{"formula": "fluorite-type nickel disilicide", "xc": "DFT (PBEsol)", "volume [Å³/atom]": 13.0, "measured": "volume = 13.17 Å³/atom (diffraction)"}
{"formula": "Ru2NiAl3", "sg": "Cmmm", "xc": "DFT (PBEsol)", "volume [Å³/atom]": 12.7}
{"formula": "AlGa3P2As2", "sg": "No. 8", "xc": "DFT (r2SCAN)", "volume [Å³/atom]": 21.5}
{"formula": "GaInTeS2", "sg": "No. 36", "xc": "DFT-LDA", "volume [Å³/atom]": 24.4}
{"formula": "MnNa3H6", "sg": "No. 148", "case": "(11-20) plane strained biaxially by -2.4%", "xc": "CHGNet 0.3.0 (machine-learned potential)", "volume [Å³/atom]": 10.2}
{"formula": "Cu3Se2", "sg": "No. 155", "xc": "hybrid DFT (HSE06)", "volume [Å³/atom]": 17.1, "measured": "Cu3Se2 (P-421m): volume = 17.56 Å³/atom (diffraction)"}
{"formula": "barium metatantalate (BaTa2O6)", "sg": "No. 162", "case": "(11-20) plane strained biaxially by +1.5%", "xc": "DFT (PBEsol)", "volume [Å³/atom]": 15.7}
{"formula": "Al2CaSrSi2O8F2", "sg": "No. 5", "xc": "r2SCAN+D3(BJ)-ATM", "volume [Å³/atom]": 11.0}
{"formula": "AlFeO4", "sg": "No. 14", "xc": "CHGNet 0.3.0 (machine-learned potential)", "remark": "not the ground state", "volume [Å³/atom]": 9.7}
{"formula": "GaIn2PAs2", "sg": "No. 8", "xc": "DFT (PBEsol)", "volume [Å³/atom]": 25.4}
{"formula": "aurous bromide (AuBr)", "sg": "No. 141", "xc": "DFT (PBEsol)", "volume [Å³/atom]": 27.8, "measured": "volume = 27.85 Å³/atom (diffraction)"}
{"formula": "ZrInCuSe3", "sg": "No. 11", "xc": "optB88-vdW", "volume [Å³/atom]": 24.9}
{"formula": "Hf2N2S", "sg": "No. 164", "case": "under 2 GPa", "xc": "DFT (r2SCAN)", "volume [Å³/atom]": 14.0}
{"formula": "K3OBr", "sg": "No. 127", "xc": "DFT (PBEsol)", "volume [Å³/atom]": 27.6}
{"formula": "PtCaP", "sg": "No. 187", "xc": "DFT-LDA", "volume [Å³/atom]": 19.0}
{"formula": "indium orthophosphate (InPO4)", "sg": "No. 82", "xc": "N12", "volume [Å³/atom]": 18.4, "measured": "InPO4 (Cmcm): volume = 11.75 Å³/atom (diffraction)"}
{"formula": "ZnRu2V", "sg": "No. 123", "case": "under 12 GPa", "xc": "PET-OMAD-S (machine-learned potential)", "volume [Å³/atom]": 12.5}
{"formula": "KSnS3", "sg": "P-1", "case": "-4.5% biaxial strain in the (001) plane", "xc": "DFT (PBEsol)", "volume [Å³/atom]": 26.0}
{"formula": "Al4O4I3Br", "sg": "Cm", "xc": "HSE06+D3(BJ)", "volume [Å³/atom]": 18.2}
{"formula": "aluminum orthoarsenate (AlAsO4)", "sg": "No. 141", "xc": "DFT (r2SCAN)", "volume [Å³/atom]": 9.8, "measured": "AlAsO4 (P3121): volume = 13.61 Å³/atom (173 K, diffraction)"}
{"formula": "wurtzite cadmium(II) sulfide", "sg": "No. 186", "case": "+2% [0001] uniaxial strain", "xc": "MACE-MPA-0 (machine-learned potential)", "volume [Å³/atom]": 26.5, "measured": "unstrained CdS (P63mc): volume = 25.12 Å³/atom (diffraction)"}
{"formula": "B19 IrW", "case": "(001) plane strained biaxially by +1.6%", "xc": "PET-OMat-S (machine-learned potential)", "volume [Å³/atom]": 15.5, "measured": "unstrained IrW (Pmma): volume = 14.78 Å³/atom (diffraction)"}
{"formula": "Si3Ge2Sn", "sg": "P3m1", "case": "-0.8% uniaxial strain along [0001]", "xc": "GFN1-xTB (tight binding)", "volume [Å³/atom]": 24.0}
{"formula": "MoTaCN", "sg": "No. 160", "xc": "r2SCAN+SOC", "volume [Å³/atom]": 10.8}
{"formula": "WSc2B6", "sg": "No. 191", "xc": "DFT (r2SCAN)", "volume [Å³/atom]": 9.3}
{"formula": "AlAu", "sg": "No. 221", "xc": "DFT (r2SCAN)", "volume [Å³/atom]": 16.1}
{"formula": "Cu3Co6Nb2Ta", "sg": "No. 71", "xc": "PET-OMat-S (machine-learned potential)", "volume [Å³/atom]": 12.5}
{"formula": "Li2KRbSe2", "sg": "No. 99", "xc": "vdW-DF-C09", "volume [Å³/atom]": 24.8}
{"formula": "Li2AgCl3", "sg": "Immm", "xc": "PET-MAD-S 1.6 (machine-learned potential)", "volume [Å³/atom]": 19.2}
{"formula": "NaGeN", "sg": "No. 186", "xc": "hybrid DFT (HSE06)", "volume [Å³/atom]": 14.1}
{"formula": "karrooite (magnesium dititanate)", "sg": "No. 63", "xc": "hybrid DFT (HSE06)", "volume [Å³/atom]": 11.3, "measured": "volume = 11.37 Å³/atom (diffraction)"}
{"formula": "Zn2Mg2SSe3", "sg": "No. 156", "xc": "hybrid DFT (HSE06)", "volume [Å³/atom]": 23.9}